Calculated properties

[PBE] CuAlTe2 (I-42d): volume per atom = 28 Å^3/atom
[PET-OMAD-S (machine-learned potential)] GaAlSe3 (R3c): volume per atom = 21 Å^3/atom
[GFN1-xTB (tight binding)] GaAlAs2 (Cm): volume per atom = 23 Å^3/atom
[PBEsol] ScZnAlO4 (R3m, No. 160): volume per atom = 11 Å^3/atom
[MACE-MPA-0 (machine-learned potential)] Zn6S2Se3Te (Pm, No. 6): volume per atom = 23 Å^3/atom
[BLYP] Zn2Ge2AsP3 (C2, No. 5): volume per atom = 23 Å^3/atom
[PET-OMAD-S+D3(BJ) (machine-learned potential)] Sc5AlN6 (C2/m, No. 12): volume per atom = 10 Å^3/atom
[PBE] ordered Cd0.5Hg0.5S (P3m1, No. 156): volume per atom = 26 Å^3/atom
[PET-OMAD-S (machine-learned potential)] B20 PtAl (P213, No. 198): volume per atom = 14 Å^3/atom
[r2SCAN] Pb3Si2GeC6 (P31m, No. 157): volume per atom = 14 Å^3/atom
[LDA] NaAgSc2Te4 (P4/mmm, No. 123): volume per atom = 25 Å^3/atom
[r²SCAN+rVV10] TaWMo (I4mm): volume per atom = 16 Å^3/atom
[LDA] rhombohedral LaAlO3: volume per atom = 11 Å^3/atom [lab value: volume 11.05 Å³/atom (diffraction)]
[r²SCAN+D3(BJ)] MgCd2ZnTe4 (I-4, No. 82): volume per atom = 32 Å^3/atom
[SevenNet-0+D3(BJ) (machine-learned potential)] Sc3GaO6 (R3): volume per atom = 11 Å^3/atom
[revPBE] Ag3W (Fm-3m, No. 225): volume per atom = 17 Å^3/atom
[PBEsol] Rh3Se8 (R-3, No. 148): volume per atom = 19 Å^3/atom [lab value: volume 19.29 Å³/atom (diffraction)]
[PET-MAD-S 1.6 (machine-learned potential)] ordered Ge1.5Si1.5N4 (Pm, No. 6): volume per atom = 11 Å^3/atom
[MACE-MPA-0 (machine-learned potential)] YMn6Sn5Ge (P-6m2, No. 187): volume per atom = 18 Å^3/atom
[PBE+D3] ordered SnS1.75Se0.25 (Cm, No. 8): volume per atom = 24 Å^3/atom
[PBE] Ti6AlTlN2 (Fm-3m, No. 225): volume per atom = 15 Å^3/atom
[LDA] LiBi7SbInTe14 (Pm, No. 6): volume per atom = 31 Å^3/atom
[r2SCAN] tetragonal CaTiO3 (I4/mcm): volume per atom = 11 Å^3/atom [lab value: volume 11.76 Å³/atom (298 K, diffraction)]
[PBE] Nb6AlIn (Pm-3): volume per atom = 18 Å^3/atom